First-principles data

compound  symmetry  case  method  calculated Eg [eV]  expt.
cubic gallium arsenide  -  ε_[110] = +2.4%, uniaxial  HSE06@PBE  0.89  unstrained GaAs (F-43m): band gap 1.35 eV (direct)
SrHgO2  R-3m  -  HSE06@PBE  3.95  -
AuCuIn2  P-3m1  -  DFT-LDA  0.00  -
rock-salt calcium sulfide  -  -  LDA (VWN)  2.07  band gap 4.43 eV
B1 lanthanum antimonide  -  -1% biaxial strain parallel to (001)  r2SCAN meta-GGA  0.00  unstrained LaSb (NaCl type, Fm-3m): band gap 0 eV (a metal, no gap)
zinc sulfide (ZnS)  F-43m  fixed ZnSe cell  HSE06 hybrid DFT  2.77  ZnS (sphalerite, F-43m): band gap 3.8 eV (p-type)
Sn2GeSi  P-4m2  -  MS2  0.37  -
zinc-blende ZnSe  F-43m  -  DFT (PBE)  1.16  band gap 2.7 eV (bulk)
RuTaAl2  I4/mmm  -  revPBE  0.00  -
lithium (Li)  Im-3m  at 3 GPa  DFT (PBE)  0.00  Li (bcc, Im-3m) at ambient pressure: band gap 0 eV (a metal, no gap)
cubic indium phosphide  F-43m  under uniaxial strain of +1.5% in the [001] direction, other dimensions fixed  HSE06 hybrid DFT  1.16  unstrained InP (zincblende, F-43m): band gap 1.29 eV (300 K)
211 MAX phase Ti2AlC  -  under biaxial strain of +2% in the (0001) plane, other dimensions fixed  DFT (PBE)  0.00  unstrained Ti2AlC (MAX phase, P63/mmc): band gap 0 eV (a metal, no gap)
LaAgSb2  P4/nmm  -  DFT (PBEsol)  0.00  band gap 0 eV (a metal, no gap)
NaCl-type potassium iodide  -  -  GW (G0W0 from PBEsol)  6.14  band gap 6.0 eV (rocksalt)
NaNbSe2  P63/mmc  -  DFT-LDA  0.48  -
half-Heusler hafnium nickel tin  F-43m  -  r2SCAN meta-GGA  0.48  band gap 0.22 eV (half-Heusler, approximate, undoped)
zinc-blende AlAs  F-43m  -2.4% uniaxial strain along [110]  GW (G0W0 from PBEsol)  1.76  unstrained AlAs (cubic, F-43m): band gap 2.16 eV (indirect)
LiNO3  R-3c  +2.4% biaxial strain in the (0001) plane  HSE06@PBE  5.26  -
InAl2P3  Imm2  fixed GaAl2P3 cell  DFT (PBEsol)  1.29  -
LiZnP  F-43m  at 6 GPa  GW (G0W0 from PBE)  1.68  LiZnP (F-43m) at ambient pressure: band gap 2.04 eV (optical measurement at room temperature)
c-boron nitride  -  +0.5% biaxial strain parallel to (111)  DFT (PBEsol)  4.32  unstrained BN (zincblende, F-43m): band gap 6.4 eV (300 K)
KLiTe  P4/nmm  at 4 GPa  r2SCANh  4.05  -
silver tantalate (AgTaO3)  R-3c  -  DFT (PBEsol)  1.71  -
NaMgAs  P4/nmm  under biaxial strain of +2% in the (001) plane, other dimensions fixed  TASK  3.05  -